Simulation summary

When InZn2Si2As5 [C222_1] is calculated with an independent-particle absorption spectrum (r2SCAN+rVV10, shifted to HSE06's gap), the birefringence value (Δn) at λ = 589 nm is 0.055, the refractive index n (λ = 589 nm) is 3.85 and the computed offset of the absorption edge above Eg is 0.07 eV.
When platinum monoboride [P6_3/mmc] is calculated with r2SCAN, the TD-DFT optical penetration depth δp at λ = 30.4 nm is 10.2 nm, the TD-DFT optical penetration depth δp at λ = 58.4 nm is 5.3 nm, the reflectance at a wavelength of 30.4 nm from time-dependent density functional theory is 3.28 % and the reflectance at a wavelength of 58.4 nm from time-dependent density functional theory is 25.4 %.
When tantalum oxide dichloride [C2/m] is calculated with r2SCAN, the ρ_calc is 5.27 g/cm^3, the signed distance to the hull of all other phases (positive above) is 3 meV per atom and the cohesive energy per atom is 5.46 eV per atom.
When AgTe [P2_1/c] is calculated with r2SCAN, the atomic volume is 27.2 Å³/atom. Measurements on AgTe (Pnma) find a volume of 25.74 Å³/atom (diffraction).